## ScGaAlN3 in I4mm, +1.5% uniaxial strain along [110]
DFT-PBE results
volume: 10.1 Å³/atom

## CuSbS2 in R3m
DFT-PBEsol results
volume: 21.2 Å³/atom
experimental value: CuSbS2 (Pnma): volume = 20.70 Å³/atom (diffraction)

## wurtzite zinc oxide in P6_3mc, at 4 gigapascals
DFT-PBEsol results
volume: 11.6 Å³/atom
experimental value: ZnO (P63mc) at ambient pressure: volume = 11.90 Å³/atom (298 K, diffraction)

## Sn2GeC in P-4m2
SevenNet-0 (machine-learned potential) results
remark: doubtful: it relaxed to a cell whose proportions differ from the given one's by over 8%
volume: 22.0 Å³/atom